With PET-OMat-S (machine-learned potential), we obtain for In2Al5P3Sb4 (R3m) an E_f of -0.21 eV atom⁻¹.

Calculations on Zr8Ni (I4/mmm) with DFT (PBEsol) yield a calculated VBM–CBM gap of 0.00 eV.

Calculations on NiAl (R-3m) with PET-OMat-S (machine-learned potential) yield an isotropic shear modulus μ (Hill approximation) of 52.79 GPa, a Hill-averaged Young's modulus of 140.2 GPa, a second-order elastic constant C11 of 194.8 GPa, a second-order elastic constant C12 of 94.25 GPa, a second-order elastic constant C13 of 87.41 GPa and a second-order elastic constant C33 of 314.6 GPa. Measurements on NiAl (B2, Pm-3m) find a shear modulus of 71.5 GPa (298 K). Measurements on NiAl (Pm-3m) find a Young's modulus of 183.1 GPa (ultrasonic pulse-echo).

With GFN1-xTB (tight binding), we obtain for Si2CGe (Pmc21) (-0.5% equibiaxial strain in (100)) (remark: doubtful: the gap is so narrow that the bands may be crossed or inverted) a calculated minimum direct band gap of 0.196 eV.

Calculations on Hf3InO (Cmcm) (-3% equibiaxial strain in (001)) with DFT (PBEsol) yield a density of states within about 0.2 eV of the Fermi energy of 0.439 states/eV per atom, a strain energy of 30.29 meV per atom and a mean in-plane stress (negative in compression) of -10.10 GPa.

With hybrid DFT (HSE06), we obtain for AuInGa4Se8 (P-42m) a calculated VBM–CBM gap of 1.02 eV.

Calculations on Cr2AuSe4 (Fd-3m) (two-up, two-down spin sequence) with DFT (LDA) yield a magnetization M of 0.00 μ_B/atom.

Calculations on ZnSc2SnO6 (R3) with MS-B86bl yield a direction-averaged hole mass m_h (harmonic mean) of 1.972 m_e.

With vdW-DF2, we obtain for Ca2CoCuN2 (Pmmm) a highest spin magnetic moment among all atomic sites of 1.044 Bohr magnetons.

Calculations on SrCu2O3 (Cmmm) (shear strain of +2.4% between the [001] and [010] directions) with DFT (r2SCAN) yield a density of states within about 0.2 eV of the Fermi energy of 0.309 states/eV per atom, a strain energy of 0.486 meV per atom and a τ of 0.474 GPa.

With DFT (r2SCAN), we obtain for PtCu3 (Pm-3m) (+1.5% uniaxial strain along [110]) a crystal density of 12.75 g/cm³, an avg. NN distance r_NN of 2.601 Å, a minimum first-shell distance around Cu of 2.601 Å, a first-shell Cu bond distance (max.) of 2.645 Å and an average strain perpendicular to the loading direction of -0.530 %.

Calculations on Zn3SeTe2 (C222) (+0.75% equibiaxial strain in (001)) with MACE-MPA-0 (machine-learned potential) yield a strain energy of 0.609 meV per atom and a mean in-plane stress (negative in compression) of 0.519 GPa.

With SevenNet-0 (machine-learned potential), we obtain for Hf2PtGe (P21/m) a K_0 of 147 GPa.

Calculations on BiVH6 (R-3) with DFT (PBEsol) yield a V/N of 10.0 Å³/atom.

Calculations on NbSi3C4 (R3m) with hybrid DFT (HSE06) (remark: doubtful: it includes the strain energy of another functional's geometry) yield an E_f of -0.07 eV atom⁻¹.

Calculations on ordered GaAs0.375Sb0.625 (P3m1) (shear strain of +1.5% between the [11-20] and [1-100] directions) with DFT (r2SCAN) yield a strain energy of 0.725 meV per atom and a τ of 0.576 GPa.

Calculations on HgAsP (C2) with DFT (PBEsol) yield a density of states within about 0.2 eV of the Fermi energy of 0.309 states/eV per atom.

Calculations on YAg2Si2 (I4/mmm) with BLYP yield a density of states within about 0.2 eV of the Fermi energy of 0.233 states/eV per atom.

With rev-vdW-DF2, we obtain for GeSi4C (Imm2) (+2.4% strain applied along the [010] axis) a calculated VBM–CBM gap of 0.00 eV.

Calculations on PdSe2Br6 (P-1) with optB88-vdW yield a V/N of 30.0 Å³/atom.

With DFT (r2SCAN), we obtain for ScPO4 (P6222) (remark: doubtful) a direction-averaged hole mass m_h (harmonic mean) of 2.534 m_e.

With B3PW91, we obtain for C6H8N10O10 (P-1) (-0.8% equibiaxial strain in (010)) a calculated minimum direct band gap of 3.934 eV.

With DFT (PBEsol), we obtain for ordered KTa0.75Nb0.25O3 (Im-3m) a V/N of 12.7 Å³/atom.

With RPA@r2SCAN, we obtain for SrLi4P2 (Cmmm) an E_f of -0.68 eV atom⁻¹.

Calculations on Na2InBiCl6 (R3) with MGGAC yield a calculated VBM–CBM gap of 3.45 eV.

With HISS, we obtain for Ti2Se3 (R-3m) (+2% [11-20] uniaxial strain, lateral dimensions fixed) a calculated VBM–CBM gap of 0.00 eV.

Calculations on Mg2Sc2Pd3Pt9 (Fmm2) with optB88-vdW (remark: doubtful: it includes the strain energy of another functional's geometry) yield an E_f of -0.83 eV atom⁻¹.

Calculations on CsKAs3 (Fmmm) with MS-PBEl (remark: doubtful) yield an electron effective mass m* of 0.55 m_e.

Calculations on AgSn2Sb (R-3m) (P2/m ordering, 50% unlike pairs) with DFT (PBEsol) (remark: doubtful) yield a density of states within about 0.4 eV of the Fermi energy of 0.450 states/eV per atom and an energy relative to the R-3m ordering of -0.002 meV per atom.

Calculations on Hf2TiTaO8 (C2/m) with hybrid DFT (HSE06) yield a highest spin magnetic moment among all atomic sites of 0.878 Bohr magnetons.

With mTASK, we obtain for white tin (Sn) (shear strain of +2.25% between the [110] and [001] directions) a density of states within about 0.2 eV of the Fermi energy of 0.401 states/eV per atom and an average electron speed at the Fermi level of 14.56 10⁵ m/s.

With r2SCAN+D3(BJ), we obtain for ZrMoS4 (C2/m) an E_f of -1.21 eV atom⁻¹.